{"compound": "Ni2Si", "space_group": "Fm-3m", "method": "PBEsol", "lowest zone-centre optic mode frequency (negative when imaginary) [cm^-1]": 250.5}
{"compound": "trigonal Sr2ZnO3", "space_group": "P-3m1", "method": "rigid-ion Morse (force field)", "volume [A^3/atom]": 14.1}
{"compound": "Pd2TeSeS2", "space_group": "P1", "system": "P1 order with 67% unlike pairs", "method": "PET-MAD-S 1.6 (machine-learned potential)", "remark": "doubtful: it relaxed to a cell whose proportions differ from the given one's by over 8%", "volume [A^3/atom]": 23.4}
{"compound": "B-tantala", "space_group": "C2/c", "method": "HSE06", "volume [A^3/atom]": 12.0, "observed": "Ta2O5 (Pmmm): volume = 12.73 Å³/atom (diffraction)"}
{"compound": "C3H9ClSn", "space_group": "P21/m", "system": "at 1 GPa", "method": "r²SCAN+D3(BJ)", "remark": "doubtful", "hole effective mass (harmonic mean over directions) [mₑ]": 2.572}
{"compound": "Sr3Zn2Sn2", "space_group": "Immm", "system": "+1.5% biaxial strain in the (001) plane", "method": "SevenNet-0 (machine-learned potential)", "volume [A^3/atom]": 32.0}
{"compound": "CaMg5ZnCu", "space_group": "C2/m", "method": "BEEF-vdW", "electronic density of states near the Fermi level (within about 0.4 eV) [states/eV per atom]": 0.460}
{"compound": "monoclinic Ag2CdPbO4", "space_group": "P2/m", "system": "at the lattice parameters of Na2CdPbO4", "method": "WC", "electronic density of states near the Fermi level (within about 0.2 eV) [states/eV per atom]": 0.318}
{"compound": "UAg2", "space_group": "Cmcm", "method": "r2SCAN", "remark": "doubtful: it includes the strain energy of another functional's geometry", "formation energy from the elements [eV atom⁻¹]": 0.26}
{"compound": "orthorhombic SZO", "space_group": "Cmcm", "system": "sheared by +5.4% between the [100] and [001] axes", "method": "HSE06", "calculated E_gap [eV]": 5.02}
{"compound": "orthorhombic La4SbTe3", "space_group": "Cmmm", "method": "HSE06", "volume [A^3/atom]": 34.0}
{"compound": "Ag3Sn", "space_group": "P63/mmc", "method": "HSE06", "calculated E_gap [eV]": 0.00, "observed": "Ag3Sn (Pmmn): band gap = 0 eV (a metal, no gap)"}
{"compound": "tetragonal tungsten dioxide", "space_group": "I4_1/amd", "method": "TM", "remark": "doubtful: it includes the strain energy of another functional's geometry", "ΔE (vs. R3m phase) [meV/atom]": 188.3}
{"compound": "rhombohedral Eu3SnZnTe5", "space_group": "R3m", "method": "PET-OMat-S (machine-learned potential)", "volume [A^3/atom]": 32.7}
{"compound": "V4Al23", "space_group": "P63/mmc", "method": "SevenNet-0 (machine-learned potential)", "formation energy from the elements [eV atom⁻¹]": -0.19}
{"compound": "cubic iron monoaluminide", "space_group": "Pm-3m", "system": "sheared by +1.5% between the [001] and [110] axes", "method": "LDA", "net magnetic moment μ [μB per atom]": 0.29}
{"compound": "triclinic C8H10N2O6", "space_group": "P1", "system": "at p = 1.5 GPa", "method": "HSE06+D3", "volume [A^3/atom]": 8.4, "observed": "C8H10N2O6 (P1) at ambient pressure: volume = 9.63 Å³/atom (293 K, diffraction)"}
{"compound": "tetragonal Cu8Co", "space_group": "I4/mmm", "method": "PBEsol", "electronic density of states near the Fermi level (within about 0.2 eV) [states/eV per atom]": 0.534, "spin polarization near E_F [%]": -39.20, "largest on-site spin moment [Bohr magnetons]": 1.221}
{"compound": "trigonal In2Al4As3P3", "space_group": "P3m1", "system": "+0.75% (0001) biaxial strain", "method": "HSE06", "lattice constant a [Å]": 4.068, "unit-cell parameter c [Å]": 19.75, "D_calc [g/cm³]": 3.844, "mean nearest-neighbor separation [Å]": 2.427, "minimum first-shell distance around As [Å]": 2.442, "longest As–neighbour distance in the first coordination sphere [Å]": 2.638}
{"compound": "cubic LiNbPtZn", "space_group": "F-43m", "method": "LDA", "K_0 [GPa]": 176}
{"compound": "cubic RuAuP", "space_group": "F-43m", "method": "LDA", "volume [A^3/atom]": 14.9}
{"compound": "tetragonal Ba2Ag4InSn3", "space_group": "P-4m2", "method": "vdW-DF-cx", "volume [A^3/atom]": 25.9}
{"compound": "monoclinic MgVSe2", "space_group": "C2/m", "method": "WC+U", "net magnetic moment μ [μB per atom]": 0.00}
{"compound": "tetragonal ordered Sc0.8In0.2N", "space_group": "I4/m", "method": "MACE-MPA-0 (machine-learned potential)", "remark": "without LO-TO splitting", "highest optical phonon frequency at Γ [cm^-1]": 533}